Computed values

DFT-r2SCAN run on Chevrel phase InMo6Se8 (R-3) finished: formation energy = -0.58 eV per atom
DFT-r2SCAN run on tetragonal PbTiO₄ (lead titanium oxide) (I4₁md), (100) surface plane finished: adsorption energy of CO on a metal or metalloid ion = -0.38 eV
DFT-r2SCAN run on Ca2P2Se6 (P21/c) finished: shear modulus = 18 GPa, Young's modulus = 45 GPa
DFT-r2SCAN run on Ta7Mo (Cmmm) finished: elongation of the equilibrium shape = 1, flatness of the equilibrium shape = 1.01, mean surface energy of the equilibrium shape = 2.72 J/m², formation energy of a 5 nm particle = 0.329 eV per atom, sphericity of the equilibrium shape = 0.95
DD-r2SCANH run on monoclinic Nd₂O₄ (C2/m) (remark: 4f levels left out) finished: theoretical band gap = 6.28 eV
r2SCAN+rVV10 run on CrB-type niobium monoboride (Cmcm) finished: shear modulus = 213 GPa, Young's modulus = 509 GPa
DFT-r2SCAN run on orthorhombic Ti₃Zr₂Ge₅O₁₅ (Pmm2) finished: magnetic moment = 0.00 μB per atom
DFT-r2SCAN run on orthorhombic Y₃BiTe₂ (yttrium bismuth telluride) (Immm) finished: shear modulus = 31 GPa, Young's modulus = 81 GPa
DFT-r2SCAN run on rhombohedral yttrium(II) oxide (R3̄m) finished: density = 4.82 g/cm³, energy above competing phases = 88 meV/atom, cohesive energy = 6.62 eV/atom, states at Fermi level = 0.18 per eV per atom
DFT-r2SCAN run on triclinic Ag₁₆Ta₁₅MoO₄₈ (silver tantalum molybdenum oxide) (P1) finished: bulk modulus = 186 GPa
r2SCAN+rVV10 run on tetragonal Zr₃Ge (zirconium germanide) (P4₂/n), (100) surface plane finished: surface energy = 2.08 J/m²
G0W0 with the Bethe-Salpeter equation (from r2SCAN) run on monoclinic Hg₂Mo₂O₇ (mercury molybdenum oxide) (P2/c) finished: energy of the lowest direct exciton by G0W0 and the Bethe-Salpeter equation = 3.46 eV, theoretical binding energy of the exciton that the optical gap counts = 0.41 eV
DFT-r2SCAN run on (0001)-oriented hexagonal Zr-Au-Al compound ZrAuAl surface (P6₃mc) finished: surface energy = 1.76 J/m²
r2SCAN+U run on cubic AlTi₂O₄ (aluminum titanium oxide) (Fd3̄m), (001) surface plane finished: adsorption energy of H on an anion = 0.72 eV
r2SCAN+rVV10 run on trigonal sodium hexabromorhenate(IV) (P3̄1m) finished: density = 4.44 g/cm³, energy above competing phases = 11 meV/atom, cohesive energy = 3.15 eV/atom
DFT-r2SCAN run on orthorhombic Sr₅Ga₂As₆ (strontium gallium arsenide) (Pbam) finished: formation energy = -1.13 eV per atom
r2SCAN+rVV10 run on Nb4AlC3 (P63/mmc) finished: shear modulus = 156 GPa, Young's modulus = 382 GPa; vs experiment: shear modulus 127 GPa (413 MAX phase), Young's modulus 306 GPa
DFT-r2SCAN run on monoclinic Tl₂F₃ (thallium fluoride) (C2/m) finished: formation energy = -1.92 eV per atom
DFT-HSE06 run on BaSrTa2O7 (Immm) finished: theoretical band gap = 3.76 eV
r2SCAN+rVV10 run on orthorhombic Eu₂InGe (europium indium germanide) (Pbcm) finished: volume = 26.6 Å³ per atom
DFT-r2SCAN run on tetragonal Ta-Mn compound Ta₅Mn₃ (P4/mmm) finished: theoretical band gap = 0.00 eV
r2SCAN+DMFT at 600 K with a fixed double counting run on cubic Co₁₀GaB₃ (cobalt gallium boride) (Fm3̄m), double counting: fixed, kelvin: 600 finished: magnetic ions' share of the states at the poorer edge of the gap by DMFT, taken as 0 if there is no gap or a wide band sets it = 0.00 %
r2SCAN+rVV10 run on orthorhombic KCuHfTe₃ (potassium copper hafnium telluride) (Cmcm) finished: volume = 28.6 Å³ per atom
DFT-r2SCAN run on ilmenite-type sodium metabismuthate finished: density = 6.49 g/cm³, energy above competing phases = -20 meV/atom, cohesive energy = 3.65 eV/atom; vs experiment: density 6.5 g/cm³ (given as relative density)
r2SCAN+rVV10 run on monoclinic GeCN₃H₆I₃ (P2₁/c) finished: theoretical band gap = 2.82 eV
DFT-r2SCAN run on MoRu3 (P63/mmc), dilute Ge solute finished: heat of solution of Ge = -0.61 eV, heat of solution of Ge at saturation = -0.09 eV, change of volume by one atom of Ge = 0.8 Å³
DFT-r2SCAN run on monoclinic ordered Ga₀.₇₅Al₀.₂₅N (Cm) finished: electronic permittivity by r2SCAN = 5.07
DFT-r2SCAN run on Zn8CrTa15N32 (P1), (100) surface finished: surface energy = 1.44 J/m²
RPBE run on (0001)-oriented rhombohedral Ba-Pt compound Ba₂Pt surface (R3̄m) (remark: on (0001), O next to Ba, H to Ba and Pt) finished: barrier to splitting adsorbed H2O in RPBE = 0.28 eV, transition-state energy for splitting H2O in RPBE = -0.01 eV, energy of H2O's fragments side by side in RPBE = -1.45 eV
r2SCAN+rVV10 run on hexagonal Y₃Sc₂Sb₃ (yttrium scandium antimonide) (P6₃/mcm), (101̄0) surface plane finished: work function = 4.03 eV
r2SCAN+rVV10 run on zinc-blende magnesium telluride finished: theoretical band gap = 3.10 eV; vs experiment: band gap 3.5 eV (quoted in the Experimental column of Table 1)
r2SCAN+rVV10 run on BaC2O2N4·3H2O (P21/c) finished: volume = 10.3 Å³ per atom; vs experiment: volume 10.72 Å³/atom (200 K, diffraction)